First-principles data

Compound, Space group, Method, Remark, Volume per atom [A^3/atom], experimental value
Br2CaClNa, Cmcm, HSE06, -, 28.5, -
Ca4GeSe5, I4, HSE06, -, 25.8, -
C2Cr2MoZr, P4mm, r²SCAN+rVV10, -, 11.7, -
Co8In3Mn4Zn, Pm-3m, PBEsol, -, 12.3, -
CuIrRu, P4/nmm, r²SCAN+D3(BJ)-ATM, -, 13.1, -
S2Se3TeZr3, Cm, rev-vdW-DF2, -, 25.4, -
BiLaSb3Y3, Immm, r2SCAN, -, 31.7, -
Pt3V, P21/m, r²SCAN+rVV10, -, 14.5, Pt3V (Pm-3m): volume = 14.49 Å³/atom (diffraction)
Fe4Ge2Zr, P42/mnm, HSE06, doubtful, 14.8, -
BiPd2Sb5Zr4, I-42m, r2SCAN, -, 22.9, -
Mn2Fe10Pt2CoNi, Imm2, PET-OMat-S (machine-learned potential), -, 12.4, -
Nb12Ta2Ti, I4/m, HSE06, -, 17.8, -
YNi2Zn, Pmma, PBEsol, -, 15.5, -
InAlBAs3, Pm, PET-OMat-S (machine-learned potential), -, 21.8, -
Cu2ZnSnSe4, Fmm2, r2SCAN, -, 23.1, Cu2ZnSnSe4 (I-42m): volume = 22.93 Å³/atom (diffraction)
CdSn2S3, I4/mmm, rev-vdW-DF2, -, 23.4, -
B2C2Sm, P4/mbm, PBEsol, -, 10.6, -
FeRuZn6, Cmcm, PBEsol, not the ground state, 13.0, -
C5Ta4, I4/m, PBEsol, -, 11.8, -
Ag2SiSe3, Cmc21, PBEsol, -, 23.9, -
BiN2STi4, P-6m2, r2SCAN, -, 13.7, -
Ag5Al4, I4/mmm, EAM (force field), -, 16.7, -
As5B4Ga, Imm2, PET-OMat-S (machine-learned potential), -, 15.6, -
rock-salt CNb, Fm-3m, r2SCAN, -, 11.4, volume = 11.16 Å³/atom (diffraction)
CFLaN2, P21/m, AM05, -, 13.2, -
Ru5Pt4, I4/mmm, r2SCAN, -, 14.3, -
BaGeLi2O4, I-42m, HSE06, -, 13.0, -
BaMgO2, P4/nmm, OFR2, -, 14.8, -
Fe8N, I4/mmm, SevenNet-0 (machine-learned potential), doubtful: it relaxed to a cell whose proportions differ from the given one's by over 8%, 11.1, -
MnNi6Pd5, Pmm2, PBEsol, -, 12.5, -
F14In2Lu3Sc, Imm2, r2SCAN, -, 15.9, -
Cu2HgSe2SiTe2, Fmm2, r2SCAN, -, 25.3, -